Rb₂PtI₆ (Fm3̄m, #225) by PBEsol → ΔHf -0.99 eV/atom
Mg2SnSiN4 (I-4) by PBE → calculated direct band gap 2.378 eV
InCuGa₂O₄ (P6̄m2, #187) by MACE-MPA-0 (machine-learned potential) → elastic modulus C44 31.12 GPa, VRH Poisson's ratio 0.309, longitudinal sound velocity vl (polycrystalline) 5.604 km/s, vt (polycrystal) 2.948 km/s, θD from the mean sound velocity 423.7 K
alpha-LiAlO₂ (R3̄m, #166), +0.75% isotropic strain within the (0001) plane by PBEsol → hole effective mass mh* harmonically averaged over directions 1.742 m₀, strain energy 1.178 meV/atom, direction-averaged in-plane stress σip (positive for tension) 3.597 GPa
W₂Co₂CuAl₃ (Pmmm, #47), under an applied pressure of 8 GPa by PBE → calculated energy band gap 0.00 eV
tetragonal SrC₂ by r2SCAN → softest optical mode frequency at q = 0 (negative if unstable) 197.7 1/cm
KAg₄In₆ (P6̄m2, #187) by r2SCAN → volume per atom 23.9 Å³/atom
NiO (R3̄m, #166), uniaxial [0001] strain of -2.4% by LDA → total magnetic moment per atom 0.00 μB/atom
Ni4MgGe (P-6m2), at 10 GPa by revPBE → mean density of states in a window of roughly ±0.2 eV centred on EF 0.661 states/eV per atom
Ni₆AuCu₂Sn₃ (Immm, #71), (100) biaxial strain, ε∥ = +2%, ε⊥ = 0 by r2SCAN → calculated energy band gap 0.00 eV
MgLu2Ga (Fm-3m) by PBEsol → mean density of states in a window of roughly ±0.2 eV centred on EF 0.587 states/eV per atom, Fermi velocity averaged over the Fermi surface 4.004 10⁵ m/s, G_Hill 34.36 GPa, E_Hill 87.06 GPa, elastic modulus C11 79.69 GPa, elastic modulus C12 53.56 GPa
NaNbSe₂ (P6₃/mmc, #194), -2.4% isotropic strain within the (0001) plane by PBE → hole effective mass mh* harmonically averaged over directions 0.622 m₀
wurtzite GaP by HSE06 → calculated energy band gap 2.10 eV [measured: GaP (wurtzite, P63mc): band gap 2.13 eV (nanostructure, 4 K)]
NiSe (Fm3̄m, #225) by PBEsol → mean density of states in a window of roughly ±0.2 eV centred on EF 0.721 states/eV per atom, Fermi velocity averaged over the Fermi surface 7.077 10⁵ m/s
CoNiSi₄ (R3̄m, #166), uniaxial [0001] strain of +1.5% by PBEsol (remark: doubtful) → stress along the uniaxial loading direction (positive for tension) 3.769 GPa
LaRu₃Si₂ (P6/mmm, #191), -1.2% isotropic strain within the (0001) plane by PBEsol → perpendicular strain ε⊥ along the (0001) normal 1.203 %